compound & symmetry & experiment & functional & calculated E$_g$ (with SOC) [eV] \\
\hline
Ta$_2$NbW & Fm$\bar{3}$m & - & r²SCAN & 0.00 \\
PdPt$_4$S$_8$ & R$\bar{3}$m & - & r²SCAN & 0.00 \\
La$_4$ReBr$_5$ & C2/m & - & r2SCAN+rVV10 & 0.00 \\
LaAu2GaAl & I-4m2 & - & r²SCAN & 0.00 \\
YHI & R-3m & - & HSE06 & 0.00 \\
K$_3$Tl$_2$S$_4$ & C2/c & - & r2SCAN+rVV10 & 0.00 \\
BaSrHg$_2$Pb$_2$ & P3m1 & - & HSE06 & 0.00 \\
Y4Pt2Zn & R-3m & - & r²SCAN & 0.00 \\
LaCo$_2$Sb$_2$ & I4/mmm & - & r²SCAN & 0.00 \\
BaSr$_2$In$_2$Sb$_4$ & C2/m & - & HSE06 & 0.00 \\
YPt2Si2 & P4/nmm & band gap = 0 eV (a metal, no gap) & r²SCAN & 0.00 \\
PdAu$_5$Zn$_4$ & P4/mmm & - & r²SCAN & 0.00 \\
BiMoS & C2/m & - & HSE06 & 0.00 \\
CuAg$_3$Au$_4$ & I4/mmm & - & r²SCAN & 0.00 \\
TaNb$_2$AlB$_8$ & P6/mmm & - & r²SCAN & 0.00 \\
PbZr$_2$O$_2$ & I4/mmm & - & r²SCAN & 0.00 \\
Sr$_4$Pt$_2$Au & R$\bar{3}$m & - & r²SCAN & 0.00 \\
Rh$_4$IrZn$_5$ & P4/mmm & - & r²SCAN & 0.00 \\
Ba$_2$PdAmO$_6$ & Fm$\bar{3}$m & - & r²SCAN & 0.00 \\
ScTiW$_2$C$_3$ & Cm & - & r²SCAN & 0.00 \\
HfZrN2 & P63/mmc & - & HSE06 & 0.00 \\
WTeSe & C2/m & - & HSE06 & 0.00 \\
IrHfK2O6 & No. 225 & - & r²SCAN & 0.00 \\
Cs$_2$Sn$_2$Sb$_2$Te & C2/m & - & HSE06 & 0.00 \\
NiOTe & P4/nmm & - & r²SCAN & 0.00 \\
Sr$_2$Au$_6$ZnAl & C2/m & - & r²SCAN & 0.00 \\
BiNbNiSe$_3$ & P2$_1$/m & - & HSE06 & 0.00 \\
Ba$_3$Cu$_2$Sb$_4$ & C2/m & - & HSE06 & 0.19 \\
NpOs$_2$ & Fd$\bar{3}$m & band gap = 0 eV (a metal, no gap) & r²SCAN & 0.00 \\
La$_4$SnTeSe$_2$ & Imma & - & HSE06 & 0.00 \\
LaPd$_6$Sn & P4/mmm & - & r²SCAN & 0.00 \\
Sr2MnRh4Sb3 & P-4m2 & - & r²SCAN & 0.00 \\